Q: What does PET-OMAD-S (machine-learned potential) give for CN3Nb2W2 (Pmm2)?
A: The arithmetic mean of the Voigt and Reuss shear moduli is 168.2 GPa, the E_VRH is 430.7 GPa, the ν_VRH is 0.280, the longitudinal wave velocity of the polycrystalline aggregate is 6.767 km s⁻¹, the transverse acoustic velocity vT in polycrystalline form is 3.741 km s⁻¹ and the elastic Debye temperature θD is 566.9 K.

Q: What does r2SCAN give for Mg2OS3Zr (Cm)?
A: The crystallographic density Dx is 2.805 g/cm³, the mean nearest-neighbour distance is 2.240 angstrom, the lattice constant a is 14.32 angstrom, the b-axis lattice constant is 3.639 angstrom, the c-axis lattice parameter is 5.785 angstrom and the conventional unit cell angle β is 98.06 °.

Task: estimate the HSE06 result for BiGaMg2O6 (R3) ((10-10) biaxial strain, ε = -3%).
Answer: calculated direct band gap 3.166 eV, total energy per atom referenced to zero strain 19.90 meV per atom and mean in-plane stress σ∥ (positive = tensile) -9.771 GPa

Q: What does HSE06 give for Br5Cs2ITh (I4mm) (under uniaxial strain of +1.6% in the [100] direction)?
A: The c-axis lattice parameter is 11.69 angstrom, the crystallographic density Dx is 4.259 g/cm³, the mean nearest-neighbour distance is 3.139 angstrom, the minimum first-shell distance around Cs is 4.095 angstrom, the longest Cs bond length in the first coordination shell is 4.174 angstrom and the mean lateral strain ε_lat is -0.399 %.

Q: What does PBEsol give for Fe5Mn (F-43m) (under an applied pressure of 5 GPa) (remark: without LO-TO splitting)?
A: The maximum zone-center phonon frequency (no LO-TO splitting) is 486 1/cm.

Q: What does PET-OMAD-S (machine-learned potential) give for HfPtRh (Imm2)?
A: The formation energy is -0.79 eV per atom.

Task: estimate the LDA result for Cu2S3TeV (Cm) ((001) biaxial strain, ε = +1.5%).
Answer: average DOS within approximately ±0.2 eV of the Fermi level 0.538 states/eV per atom

Task: estimate the EV93 result for CuIrN2Sr2 (Pmmm) (keeping the Ca2IrCuN2 lattice).
Answer: calculated electronic band gap 0.00 eV

Q: What does PBEsol give for SrCaS2 (R-3m)?
A: The electron effective mass is 0.40 m_0.

Q: What does HSE06 give for RbGaGeBr6 (P312) (on the lattice of RbScGeBr6)?
A: The calculated electronic band gap is 2.96 eV.

Task: estimate the HSE06+D3 result for CuAuS4Cl2 (C2).
Answer: calculated electronic band gap 1.50 eV

Task: estimate the r2SCAN result for CdMgTe5Zn3 (Imm2).
Answer: harmonic average of the effective mass of holes over crystal directions 0.318 m_0

Q: What does HSEsol give for TaRhIrAl (Pmmm)?
A: The calculated electronic band gap is 0.00 eV.

Task: estimate the BEEF-vdW result for Ge2HfLa2Zr (Immm).
Answer: formation energy -0.60 eV per atom

Task: estimate the HSE06 result for PbSiAs2 (I-42d).
Answer: mean atomic volume 25.0 Å³/atom

Task: estimate the PBEsol result for Li3S3Sc2Te3Y (P31m).
Answer: mean atomic volume 24.0 Å³/atom

Task: estimate the HSE06 result for Au2AgZn (P4/mmm) (at 6 GPa).
Answer: mean atomic volume 16.0 Å³/atom

Q: What does HSE06 give for AgAlSr2 (P4/mmm) (remark: doubtful: it includes the strain energy of another functional's geometry)?
A: The formation energy is -0.13 eV per atom.

Q: What does SevenNet-0 (machine-learned potential) give for Cl3K2Tl (Immm) ((100) biaxial strain, ε = +0.5%)?
A: The lowest optical phonon frequency at Γ (imaginary shown as negative) is 32.95 1/cm.

Task: estimate the GW (G₀W₀@r2SCAN) result for wurtzite InP (P63mc).
Answer: calculated direct band gap 1.433 eV
In the lab, InP (P63mc) shows a band gap of 1.42 eV (nanostructure, 300 K, photoluminescence).

Task: estimate the HISS+SOC result for AgAuCs2S4Ti (C222) (under an applied pressure of 0.5 GPa).
Answer: calculated electronic band gap 2.36 eV

Q: What does HSEsol give for SeZn (under uniaxial strain of +4.5% in the [110] direction)?
A: The calculated electronic band gap is 2.08 eV.
In the lab, unstrained SeZn (F-43m) shows a band gap of 2.69 eV (free-exciton photoluminescence at room temperature).

Task: estimate the r2SCAN result for I4InNaRb2 (P2/m).
Answer: electron effective mass 0.55 m_0

Task: estimate the PBEsol result for N3Sc4 (Pm-3m) (remark: without LO-TO splitting).
Answer: maximum zone-center phonon frequency (no LO-TO splitting) 501 1/cm